Relaxed structures from a DFT study of rutile GeO2 (P42/mnm) with Ta on 6.25% of the Ge sites (2.2×10²¹ cm⁻³); periodic array of neutral dopants, at the undoped r2SCAN lattice

They can include metastable forms, forms that only their symmetry keeps from distorting, and reference structures, such as a clean host or a free molecule. Many lattices were held, and may come from another functional.

A doped cell (Ge15TaO32, net moment 0.9 μB), relaxed in r2SCAN on the undoped crystal's lattice:
{"group": "Fmmm", "cell": {"a": 11.48, "b": 12.478, "c": 12.478}, "sites": [["Ge", "4b", 0, 0, 0.5], ["Ge", "8c", 0, 0.25, 0.25], ["Ge", "8f", 0.25, 0.25, 0.25], ["Ge", "8g", 0.245, 0, 0.5], ["Ge", "16n", 0.126, 0, 0.2504], ["Ge", "16o", 0.1258, 0.2461, 0.5], ["O", "8h", 0, 0.1503, 0.5], ["O", "8h", 0, 0.1591, 0], ["O", "16k", 0.25, 0.0983, 0.25], ["O", "16m", 0, 0.0968, 0.2472], ["O", "16n", 0.1228, 0, 0.4023], ["O", "16n", 0.1353, 0, 0.0999], ["O", "16o", 0.2493, 0.1531, 0], ["O", "32p", 0.1247, 0.2489, 0.3474], ["Ta", "4a", 0, 0, 0]]}
